InBN2 [R3m], at 2.5 GPa
functional: AM05
calculated band gap: 0.90 eV

RbK2Mn2F7 [I4/mmm], +0.5% biaxial strain in the (001) plane
functional: vdW-DF
remark: not the ground state
calculated band gap: 1.94 eV

Cd1 Se3 Zn2 [No. 186]
functional: mBJ
calculated band gap: 2.26 eV

Mo1 S2 Se2 W1 [No. 187]
functional: optB88-vdW
calculated band gap: 0.57 eV
measured: Mo1 S2 Se2 W1 (alloy, P63/mmc): optical gap 1.74 eV (nanostructure, UV-Vis absorbance)

Cr2 Cu1 Ga1 Se6 [No. 146], -0.5% uniaxial strain along [0001]
functional: DFT-PBE
calculated band gap: 0.00 eV

Sc3InGaN5 [R3m]
functional: HSE03
calculated band gap: 2.04 eV

CuPt-ordered InGaP2
functional: HSEsol
calculated band gap: 1.50 eV
measured: band gap 1.85 eV (CuPt-ordered, 298 K, ordered alloy, smallest gap observed)

Ruddlesden-Popper Sr2TiO4
functional: r2SCAN+rVV10
calculated band gap: 2.41 eV
measured: band gap 3.25 eV (powder, photoelectrochemical photocurrent spectrum)